Crystal; Space group; System; Theory; Volume [Å³/atom]; observed
AgAuO4Sr2; C2/m; +0.5% biaxial strain in the (100) plane; DFT-r2SCAN; 16; -
Pt4V; I4/m; -; DFT-r2SCAN; 15; -
Ag2SSe3Y2; Cm; at 2 GPa; DFT-r2SCAN; 24; -
SnS2 (tin(IV) sulfide); P21; -; PET-MAD-S 1.6 (machine-learned potential); 30; -
CoCu2GeSe4; I-42m; -; r2SCAN+rVV10; 21; -
NiCuSb2; P-3m1; -2% biaxial strain in the (11-20) plane; DFT-PBEsol; 17; unstrained NiCuSb2 (P-3m1): volume 18.26 Å³/atom (diffraction)
MgPtCu2; P4/mmm; -; DFT-HSE06; 14; -
Mg4O6SnZn; P-3m1; -; AM05; 11; -
Au4Ga3Hf4In; P-43m; at 1 GPa; DFT-PBEsol; 20; -
PtTi2; C2/m; -; SevenNet-l3i5 (machine-learned potential); 16; -
AgNiPd3; C2/c; -; EAM (force field); 15; -
Cs2NiO2; I4/mmm; -; r2SCAN50; 26; -